DFT results

RhMn4La2B4 (Fmmm) / PBEsol+DMFT / highest long-lived on-site d-electron moment in the paramagnetic (PM) phase 1.916 Bohr magnetons / largest instantaneous d-shell magnetic moment 2.559 Bohr magnetons
Sn2Gd2O7 (C2/m) / rigid-ion Morse (force field) / min. optical phonon freq. at Γ (imag. as negative) 69.73 cm⁻¹
Mo3TiSe5Te3 (Cm), biaxial ε_∥ = +0.75%, (100) plane / r²SCAN+D3(BJ) / N(E) within ~0.4 eV of E_F 0.373 states/eV per atom / elastic strain energy 1.061 meV per atom / average in-plane normal stress (+ tensile, − compressive) 1.131 GPa
FeCuCaGe2 (I-4m2) / r²SCAN (remark: not the ground state; doubtful) / volume 17 Å^3/atom
ScCuS2 (I-42d) / PBEsol / Voigt–Reuss–Hill shear modulus 11.42 GPa / polycrystalline Young's modulus (Hill) 32.68 GPa / C11 88.10 GPa / C12 68.34 GPa / C13 75.14 GPa
Pd2PtC2 (C2), -4.5% biaxial strain in the (010) plane, other dimensions held / HSE06 / N(E) within ~0.2 eV of E_F 0.236 states/eV per atom / elastic strain energy 79.22 meV per atom / average in-plane normal stress (+ tensile, − compressive) -25.83 GPa
W6Hf7O30 (P3) / r²SCAN+rVV10 / volume 14 Å^3/atom
GaNb3N (Cmcm) / HSEsol / volume 14 Å^3/atom
Li2EuGeS4 (I-42m), +1.5% biaxial strain in the (100) plane, other dimensions held / HSE06 / magnetization M 0.9 μB per atom
Pb4Mn (Fmmm), constrained to the MnSn4 lattice / MVS / magnetization M 0.0 μB per atom
HfBi2SrO6 (R3) / PBEsol / formation enthalpy -2.3 eV/atom
cubic Ba2BiTaO6 (Fm-3m) / HSE06 / calculated minimum vertical band gap 3.707 eV / reciprocal of the direction-averaged inverse hole effective mass 0.348 m0 [measured: Ba2BiTaO6 (R-3): band gap = 3.2 eV (film, 40 nm, optical absorption)]
ordered Si0.5Ge0.5 (P4122) / r²SCAN / volume 21 Å^3/atom
VIr2HfO8 (C222) / LDA / N(E) within ~0.4 eV of E_F 0.515 states/eV per atom
CuCo3Mo3 (R3m), at a pressure of 12 GPa / PBEsol / calculated E_g 0.0 eV
BaY2Se3 (P-3m1), P-3m1 order / r²SCAN+rVV10 / N(E) within ~0.4 eV of E_F 0.391 states/eV per atom